DFT results

formula & symmetry & case & theory & remark & calculated bandgap energy [eV] & measured \\
\hline
PdCu$_{2}$Al & #123 & - & MS2 & - & 0.00 & - \\
Sn$_{2}$Pb$_{3}$Si$_{3}$ & #160 & - & HSE06 & - & 0.00 & - \\
half-Heusler VRuSb & F-43m & - & PBE0 & - & 1.86 & - \\
CsRbCdBe$_{2}$O$_{4}$ & #8 & - & DD-RSH-CAM & - & 5.60 & - \\
Ti$_{2}$NbC$_{2}$ & #15 & - & r2SCAN+SOC & - & 0.00 & - \\
CdZnS$_{2}$ & #122 & - & r²SCAN & - & 1.98 & - \\
BaPdInSn$_{2}$ & #107 & - & HSE06 & - & 0.00 & - \\
tetragonal cesium zinc phosphide (CsZn4P3) & P4/mmm & under uniaxial strain of +2.4% in the [001] direction, other dimensions fixed & HSEsol & - & 0.89 & - \\
ScZrNi$_{2}$ & #38 & - & HSEsol+SOC & - & 0.00 & - \\
BaY$_{3}$Pd & #221 & - & HSE06 & - & 0.00 & - \\
pyrite-type GeN$_{2}$ & - & - & evGW@r2SCAN & - & 4.09 & - \\
Ba$_{2}$CoZnO$_{2}$Se$_{2}$ & #156 & - & HSE06 & not the ground state & 2.56 & - \\
AgZnInSe$_{3}$ & #8 & at the lattice parameters of AgCdInSe$_{3}$ & HSE06 & - & 0.80 & - \\
La$_{6}$Sb$_{3}$Se$_{2}$S & #12 & +3% strain along the [010] axis, no transverse cell relaxation & HSE06 & - & 0.00 & - \\
Be$_{2}$HgZnSe$_{4}$ & #156 & - & MGGAC & - & 1.69 & - \\
BaInSiF & #129 & - & PBEsol & - & 0.00 & - \\
AgNiP & #139 & - & r2SCAN+rVV10 & - & 0.00 & - \\
BaZn$_{2}$Ni & #160 & - & r2SCAN+SOC & - & 0.00 & - \\
manganese monoxide & #186 & at the lattice parameters of CdO & HSE06 & - & 0.64 & unstrained MnO (manganosite, Fm-3m): band gap 3.6 eV \\
Ruddlesden-Popper distrontium titanate & - & +3.6% shear deformation between [110] and [001] & HSE06 & - & 3.50 & unstrained Sr2TiO4 (I4/mmm): band gap 3.5 eV (powder, UV-Vis against BaSO4) \\
CdHg$_{2}$Zn$_{3}$S$_{6}$ & #25 & at the lattice parameters of CdHg$_{2}$Zn$_{3}$Se$_{6}$ & GLLB-SC & - & 1.30 & - \\
YSc3Pt4Sb4 & P-43m & - & PBEsol0 & - & 1.67 & - \\
GeIBr$_{2}$ & #12 & under 2 GPa pressure & r2SCAN+rVV10 & - & 2.24 & - \\
SrCaO$_{4}$ & #13 & - & DD-RSH-CAM & - & 7.70 & - \\
TaVSn$_{2}$ & #107 & under 1 GPa pressure & HSE06 & - & 0.00 & - \\
SrMg2Sn2 & I4/mmm & +2.4% uniaxial strain along [110] & HSE06 & - & 0.00 & - \\
W2SiGe & P2/m & - & OFR2 & - & 0.00 & - \\
cuprite dicopper oxide & - & - & PBEsol & - & 0.56 & band gap 2.1 eV (298 K) \\
TiCuIn & #186 & at the lattice parameters of HfCuIn & r2SCAN+SOC & - & 0.00 & - \\
ZrTi$_{3}$Ta$_{4}$Si$_{4}$ & #107 & - & PBEsol & - & 0.00 & - \\
Zn2Ge & Fm-3m & - & HSE06 & - & 0.00 & - \\
NaLaHfO$_{4}$ & #129 & - & GW (G0W0 from r2SCAN) & - & 5.42 & - \\